Formula, Symmetry, experimental value, Theory, Volume [Å³/atom]
KSbSe2, P-1, volume 30.48 Å³/atom (diffraction), r²SCAN+D4, 30.7